Simulation summary

[DFT (PBEsol)] Zr4CuP (P4/mcc): mean density of states in a window of roughly ±0.4 eV centred on E_F = 0.904 states/eV per atom
[WC] NbRu3 (P63/mmc) (remark: doubtful: it includes the strain energy of another functional's geometry): ΔH_f = -0.13 eV atom⁻¹
[rSCAN] Ga4P2SbAs (Cm), 1 + 1 superlattice: calculated electronic band gap = 0.48 eV
[SevenNet-0 (machine-learned potential)] Ag1 Cu1 Ga1 Ru1 Sc4 (No. 166), superlattice period 2 + 2: ΔH_f = -0.50 eV atom⁻¹
[r2SCAN+rVV10] BiSbNb2O8 (Cm), 1 + 1 superlattice: median energy of optical transitions = 6.149 eV
[DFT (PBEsol)] Ag2 Al3 Cu1 Mo1 W1 (No. 99), superlattice period 1 + 1 (remark: doubtful: the average over energy may be far from the value at the Fermi level itself, and can even change the other way): mean density of states in a window of roughly ±0.4 eV centred on E_F = 0.609 states/eV per atom
[HSE06 hybrid DFT] Ba1 Hg1 Sn1 Sr1 (No. 123), superlattice period 1 + 1 (remark: doubtful: it includes the strain energy of another functional's geometry): ΔH_f = -0.62 eV atom⁻¹
[PET-OMat-S+D3(BJ) (machine-learned potential)] BiSeI (P63mc): C44 = 9.52 GPa, Voigt-Reuss-Hill Poisson ratio ν_VRH = 0.265
[r2SCAN+D3(BJ)-ATM] Al1 Sc1 Te2 (No. 164), superlattice period 4 + 4: mean density of states in a window of roughly ±0.4 eV centred on E_F = 0.481 states/eV per atom
[DFT-LDA] B1 Cr2 (No. 140): mean density of states in a window of roughly ±0.4 eV centred on E_F = 0.851 states/eV per atom
[DFT (PBEsol)] HgAsP (I212121): mean density of states in a window of roughly ±0.4 eV centred on E_F = 0.139 states/eV per atom
[r2SCAN meta-GGA] cristobalite-type GeO2 (No. 92): V/N = 14.7 Å3/atom; vs observed: GeO2 (P42/mnm): volume = 9.23 Å³/atom (diffraction)
[DFT (PBEsol)] Fe3 Hf4 Ir1 (No. 123): V/N = 15.4 Å3/atom
[r2SCAN meta-GGA] Al1 Fe2 Hf1 (No. 225): ΔH_f = -0.19 eV atom⁻¹
[r2SCAN meta-GGA] ZrScAl (P3m1), 2 + 2 superlattice: V/N = 20.8 Å3/atom
[r2SCAN-L] C1 N1 V1 Zr1 (No. 51): mean density of states in a window of roughly ±0.4 eV centred on E_F = 0.531 states/eV per atom